{"formula": "FrLiZnPo2", "sg": "I-4m2", "case": "Po-site Bi, substitution level 1/10", "xc": "HSE", "a-axis lattice constant [Å]": 4.606, "unit cell dimension c [Å]": 16.50, "mean dopant–neighbour distance over the 4 closest atoms [Å]": 2.878, "volumetric strain based on volume per atom [%]": 0.177}
{"formula": "Y4C5", "sg": "Pbam", "case": "Y-site Zr (5-fold site), substitution level 1/16", "xc": "r²SCAN", "a-axis lattice constant [Å]": 6.566, "unit-cell edge length b [Å]": 11.84, "unit cell dimension c [Å]": 3.666, "volumetric strain based on volume per atom [%]": -1.614}
{"formula": "Sr2ZnAl3", "sg": "Cm", "case": "Sr-site Ca (site 2 of 2), substitution level 1/8", "xc": "r²SCAN", "a-axis lattice constant [Å]": 11.10, "unit-cell edge length b [Å]": 4.693, "unit cell dimension c [Å]": 7.819, "mean dopant–neighbour distance over the 16 closest atoms [Å]": 3.503, "volumetric strain based on volume per atom [%]": -1.325}
{"formula": "Cr5Al", "sg": "Cmmm", "case": "Al-site Si, substitution level 1/4", "xc": "r²SCAN", "remark": "doubtful", "a-axis lattice constant [Å]": 4.174, "unit-cell edge length b [Å]": 12.52, "unit cell dimension c [Å]": 2.978, "mean dopant–neighbour distance over the 14 closest atoms [Å]": 2.728, "volumetric strain based on volume per atom [%]": -2.559}
{"formula": "Ba3CoTa2O9", "sg": "P-3m1", "case": "W substituting for Ta, 1 in 4", "xc": "r²SCAN", "a-axis lattice constant [Å]": 5.767, "unit cell dimension c [Å]": 7.105, "mean dopant–neighbour distance over the 6 closest atoms [Å]": 1.952, "volumetric strain based on volume per atom [%]": -0.247}
{"formula": "lanthanum monogermanide", "sg": "Cmcm", "xc": "r²SCAN", "a-axis lattice constant [Å]": 4.586, "unit-cell edge length b [Å]": 13.86, "unit cell dimension c [Å]": 6.778, "calculated density [g/cm3]": 6.524, "average nearest-neighbour interatomic distance [Å]": 2.900, "separation of the closest pair of atoms [Å]": 2.625, "measured": "a = 4.559, b = 13.766, c = 6.745 Å (diffraction, on the paper's own axes)"}
{"formula": "V3Ir2", "sg": "Fmmm", "xc": "r²SCAN", "a-axis lattice constant [Å]": 4.140, "unit-cell edge length b [Å]": 4.146, "unit cell dimension c [Å]": 15.93, "calculated density [g/cm3]": 13.05, "average nearest-neighbour interatomic distance [Å]": 2.536, "average distance from Ir to its 4 nearest neighbors [Å]": 2.533}
{"formula": "vacancy-ordered double perovskite cesium hexaiodoplatinate", "xc": "r²SCAN", "a-axis lattice constant [Å]": 11.57, "measured": "a = 11.158 Å (diffraction)"}
{"formula": "AuAg5Zn6", "sg": "Cmmm", "xc": "r²SCAN", "a-axis lattice constant [Å]": 4.424, "unit-cell edge length b [Å]": 13.24, "unit cell dimension c [Å]": 6.357, "calculated density [g/cm3]": 10.07, "average nearest-neighbour interatomic distance [Å]": 2.703, "separation of the closest pair of atoms [Å]": 2.697}
{"formula": "Ni2SnSb", "sg": "Pmmn", "xc": "r²SCAN", "a-axis lattice constant [Å]": 3.947, "unit-cell edge length b [Å]": 5.051, "unit cell dimension c [Å]": 6.821, "calculated density [g/cm3]": 8.739, "average nearest-neighbour interatomic distance [Å]": 2.555, "separation of the closest pair of atoms [Å]": 2.512}
{"formula": "In2Ga4As5Sb", "sg": "C2", "case": "Ge substituting for As (site 1 of 3), 1 in 10", "xc": "r²SCAN", "a-axis lattice constant [Å]": 17.77, "unit-cell edge length b [Å]": 5.889, "unit cell dimension c [Å]": 5.861, "mean dopant–neighbour distance over the 4 closest atoms [Å]": 2.502, "volumetric strain based on volume per atom [%]": 0.153}
{"formula": "Ag2BiO3", "sg": "Pnn2", "case": "Ag-site Hg (3-fold site), substitution level 1/8", "xc": "GGA-PBEsol", "a-axis lattice constant [Å]": 6.056, "unit-cell edge length b [Å]": 6.238, "unit cell dimension c [Å]": 9.750, "volumetric strain based on volume per atom [%]": 2.304}
{"formula": "Y3NiLi2Al3", "sg": "P-62m", "xc": "GGA-PBEsol", "a-axis lattice constant [Å]": 6.985, "unit cell dimension c [Å]": 4.190, "calculated density [g/cm3]": 3.941, "average nearest-neighbour interatomic distance [Å]": 2.708, "average distance from Li to its 9 nearest neighbors [Å]": 2.929}
{"formula": "Mn2SCl2", "sg": "C2/m", "case": "Mn-site Cr, substitution level 1/12", "xc": "r²SCAN+rVV10", "a-axis lattice constant [Å]": 6.282, "unit-cell edge length b [Å]": 3.661, "unit cell dimension c [Å]": 8.795, "mean dopant–neighbour distance over the 6 closest atoms [Å]": 2.532, "volumetric strain based on volume per atom [%]": -0.169}
{"formula": "chromium(III) iodide", "case": "Cr-site Ti in a sheet, substitution level 1/8", "xc": "r²SCAN", "a-axis lattice constant [Å]": 7.006, "thickness excluding van der Waals radii [Å]": 3.214, "mean dopant–neighbour distance over the 6 closest atoms [Å]": 2.803, "relative change in area per atom [%]": 0.885}
{"formula": "WC-type niobium mononitride", "case": "Nb-site Sc, substitution level 1/18", "xc": "r²SCAN", "a-axis lattice constant [Å]": 2.959, "unit cell dimension c [Å]": 2.868, "mean dopant–neighbour distance over the 6 closest atoms [Å]": 2.266, "volumetric strain based on volume per atom [%]": 0.122}
{"formula": "Zr4SnSe5Te5", "sg": "P3m1", "case": "Se-site P (site 5 of 5), substitution level 1/20", "xc": "r²SCAN+D3(BJ)", "a-axis lattice constant [Å]": 3.886, "unit cell dimension c [Å]": 32.45, "mean dopant–neighbour distance over the 3 closest atoms [Å]": 2.538, "volumetric strain based on volume per atom [%]": -0.468}
{"formula": "Fe7Co5Pd2", "sg": "P4/mmm", "case": "Co-site Ir (13-fold site), 20% Ir doping", "xc": "GGA-PBEsol", "a-axis lattice constant [Å]": 2.720, "unit cell dimension c [Å]": 22.52, "mean dopant–neighbour distance over the 13 closest atoms [Å]": 2.684, "volumetric strain based on volume per atom [%]": 2.180}
{"formula": "Ag4Zn", "sg": "C2/m", "case": "Ag-site Cd, substitution level 1/24", "xc": "r²SCAN", "a-axis lattice constant [Å]": 9.121, "unit-cell edge length b [Å]": 4.065, "unit cell dimension c [Å]": 6.447, "mean dopant–neighbour distance over the 12 closest atoms [Å]": 2.898, "volumetric strain based on volume per atom [%]": 0.618}
{"formula": "Ag5Cu2", "sg": "R-3m", "case": "Ag-site Zn (site 1 of 3), substitution level 1/20", "xc": "r²SCAN", "a-axis lattice constant [Å]": 2.829, "unit cell dimension c [Å]": 47.34, "mean dopant–neighbour distance over the 12 closest atoms [Å]": 2.850, "volumetric strain based on volume per atom [%]": -0.748}
{"formula": "MgPb3S4", "sg": "C2/m", "case": "Mg-site Ga, substitution level 1/6", "xc": "GGA-PBEsol", "a-axis lattice constant [Å]": 6.991, "unit-cell edge length b [Å]": 4.039, "unit cell dimension c [Å]": 26.87, "mean dopant–neighbour distance over the 6 closest atoms [Å]": 2.740, "volumetric strain based on volume per atom [%]": 0.138}
{"formula": "Ca3Ni7Zn2", "sg": "C2/m", "case": "Zn-site Cu, substitution level 1/6", "xc": "r²SCAN", "a-axis lattice constant [Å]": 8.752, "unit-cell edge length b [Å]": 5.052, "unit cell dimension c [Å]": 8.490, "mean dopant–neighbour distance over the 6 closest atoms [Å]": 2.445, "volumetric strain based on volume per atom [%]": -0.474}
{"formula": "HfTa2MoC3", "sg": "R3m", "xc": "r²SCAN", "a-axis lattice constant [Å]": 3.120, "unit cell dimension c [Å]": 30.79}
{"formula": "D019 WIr3", "case": "W-site Pt, substitution level 1/6", "xc": "GGA-PBEsol", "a-axis lattice constant [Å]": 5.496, "unit cell dimension c [Å]": 4.389, "mean dopant–neighbour distance over the 12 closest atoms [Å]": 2.753, "volumetric strain based on volume per atom [%]": 0.133}
{"formula": "Sc3RhIn3Sn2", "sg": "P-62m", "xc": "r²SCAN", "a-axis lattice constant [Å]": 7.359, "unit cell dimension c [Å]": 4.204, "calculated density [g/cm3]": 6.903, "average nearest-neighbour interatomic distance [Å]": 2.803, "separation of the closest pair of atoms [Å]": 2.744}
{"formula": "MgHfZr6", "sg": "P4/mmm", "case": "Zr-site Y (next to 4 Hf and 8 Zr), substitution level 1/24", "xc": "r²SCAN", "a-axis lattice constant [Å]": 4.523, "unit cell dimension c [Å]": 9.033, "mean dopant–neighbour distance over the 12 closest atoms [Å]": 3.237, "volumetric strain based on volume per atom [%]": 0.912}
{"formula": "TiNiP", "sg": "Pnma", "xc": "r²SCAN", "a-axis lattice constant [Å]": 6.040, "unit-cell edge length b [Å]": 3.554, "unit cell dimension c [Å]": 6.880, "calculated density [g/cm3]": 6.186, "average nearest-neighbour interatomic distance [Å]": 2.340, "separation of the closest pair of atoms [Å]": 2.246}
{"formula": "HfAu5Zn4", "sg": "P4/mmm", "xc": "r²SCAN", "a-axis lattice constant [Å]": 3.148, "unit cell dimension c [Å]": 16.46}
{"formula": "CaCu2O3", "sg": "Pmmn", "case": "Sc substituting for Cu, 12.5% Sc", "xc": "r²SCAN", "a-axis lattice constant [Å]": 3.941, "unit-cell edge length b [Å]": 11.09, "unit cell dimension c [Å]": 3.308, "mean dopant–neighbour distance over the 4 closest atoms [Å]": 2.070, "volumetric strain based on volume per atom [%]": -2.000}
{"formula": "Au3Cu", "sg": "R-3m", "xc": "r²SCAN", "a-axis lattice constant [Å]": 2.878, "unit cell dimension c [Å]": 27.17, "calculated density [g/cm3]": 16.73, "average nearest-neighbour interatomic distance [Å]": 2.708, "separation of the closest pair of atoms [Å]": 2.652}
{"formula": "Ni5AuAgIn5", "sg": "Cm", "case": "Ni-site Pt (site 1 of 3), substitution level 1/15", "xc": "r²SCAN", "a-axis lattice constant [Å]": 9.057, "unit-cell edge length b [Å]": 5.385, "unit cell dimension c [Å]": 8.803, "mean dopant–neighbour distance over the 10 closest atoms [Å]": 2.728, "volumetric strain based on volume per atom [%]": 1.300}
{"formula": "Y3Cu", "sg": "P4/mmm", "xc": "r²SCAN", "a-axis lattice constant [Å]": 3.488, "unit cell dimension c [Å]": 8.953, "calculated density [g/cm3]": 5.036, "average nearest-neighbour interatomic distance [Å]": 3.120, "separation of the closest pair of atoms [Å]": 2.998}